Calculated properties

complex of a 4-fold coordinated vacancy with neighboring Nb and Sr atoms in HfO2 for Δμ(O) = −4 eV
functional: HSE06
thermal ionisation energy of the first trapped electron: 2.33 eV
correlation energy U of the defect center: 0.572 eV

CaZnGa2O5 (calcium zinc gallium oxide) (Cmcm), neutral O monovacancy
functional: r2SCAN
change in net spin moment caused by a single vacancy: 0.00 μB

Au-In-Ga-Pb compound Au2InGa2Pb (R3m), (01-18)-oriented surface
functional: r2SCAN+rVV10
surface energy γ: 0.68 J/m^2

BaHg2ZnS4 (barium mercury zinc sulfide) (I222)
functional: r2SCAN+rVV10
computed Eg: 1.42 eV

K3Sb (P63/mmc)
functional: HSE06
computed Eg (direct): 0.98 eV
expt.: band gap 1.1 eV (α)

Ti2Ir3Au (P4/nmm)
functional: r2SCAN
magnetic moment per atom: 0.00 μB/atom

Pt-Au-Cd compound PtAu5Cd (Cm), (112)-oriented surface
functional: RPBE
ΔE_H (RPBE): -0.37 eV

tetrachlorogermane (P2_1/c)
functional: vdW-DF-cx
magnetic moment per atom: 0.00 μB/atom

cadmium metaborate (P6_3)
functional: r2SCAN+U, scaled to measurement
r2SCAN+U-derived photon energy of Mn(II) emission: 2.24 eV

ZrTiO2 (zirconium titanium oxide) (P31m)
functional: r2SCAN
computed Eg: 0.00 eV

BiMnSbO6 (P312)
functional: r2SCAN+U
max. atomic moment: 2.63 μB
magnetic polarization J: 0.00 T
min(E_non-FM) − EFM: -6 meV per magnetic atom

BaCe2Rh6 (R-3m), (0001) surface
functional: PBE
surface energy γ: 0.57 J/m^2

Sn(SO3)(SO4) (P3)
functional: r2SCAN
magnetic moment per atom: 0.00 μB/atom

carbon-substituted h-BN (B sites (-1,-2), (0,0) and N sites (-1,-2), (0,-1))
functional: ΔSCF with r2SCAN (spin-purified singlet)
zero-phonon line (ZPL): 3.246 eV

rhombohedral BiI3 (R-3)
functional: optB86b-vdW
formation energy per atom: -0.45 eV atom⁻¹
expt.: formation enthalpy -150.6 kJ/mol (298.15 K, quoted from Cubicciotti)

disodium molybdate (I-42d)
functional: DD-r2SCANH with spin-orbit coupling
excess of the smallest direct bandgap over the fundamental bandgap at the DD-r2SCANH level: 0.00 eV

strontium disulfide (I4/mcm)
functional: r2SCAN
formation energy per atom: -1.62 eV atom⁻¹

TlBO3 (R-3c), (10-14)-oriented surface
functional: band alignment in G0W0 (on r2SCAN's bands)
E_vac − E_VBM at the G0W0 level: 8.22 eV
E_vac − E_CBM (G_0W_0): 5.61 eV

SrNi2Ge2 (I4/mmm), (112) surface, no spin
functional: r2SCAN
surface energy γ: 1.11 J/m^2

SrB2C2 (P4/mbm)
functional: r2SCAN
density: 3.72 g/cc
cohesive energy Ec: 6.25 eV atom⁻¹
D(EF): 0.077 per eV per atom

caesium tetrafluoroaluminate (P-62m)
functional: r2SCAN
formation energy per atom: -3.65 eV atom⁻¹

Pd(111) at −2% strain, 200 °C
functional: RPBE adsorption energies and vibrations in a desorption rate by detailed balance
desorption T: 478 K

Ca6TeO6(O2)3 (R-3)
functional: r2SCAN
self-trapping energy EST of a hole: 1.03 eV
hole polaron level depth (ε_pol − E_VBM): 2.31 eV

FeSi-type PdAl
functional: r2SCAN
V/N: 14.4 Å³/atom

TcPd9CAs (Pmmm)
functional: r2SCAN
V/N: 14.8 Å³/atom

TiN: the TiN(001) surface with 2 O, 1 W and 3 H added, structure c9c3b0
functional: r2SCAN
energy relative to the initial configuration: -0.29 eV

C: diamond with 1 B and 1 S added, and 4 C removed, structure 2dc042
functional: r2SCAN
energy relative to the initial configuration: -0.94 eV

Si: silicon with 3 B added and 2 Si removed, in charge state −1, structure 7babb9
functional: our DFT code (PBEsol)
energy relative to the initial configuration: -1.05 eV

RbLiY2O4 (rubidium lithium yttrium oxide) (R3m)
functional: r2SCAN
formation energy per atom: -3.02 eV atom⁻¹

as-grown Ge:Al (Al concentration 10^19.63 cm⁻³, growth at 900 °C)
functional: VASP (PBEsol with hybrid band edges)
remark: an upper limit
decimal logarithm of the compensation charge density in cm⁻³: 12

Ce-Os compound CeOs3 (Pm-3m), (210)-oriented surface
functional: PBE
surface energy γ: 0.92 J/m^2

BaBiO2I (Cmcm)
functional: r2SCAN+rVV10
magnetic moment per atom: 0.00 μB/atom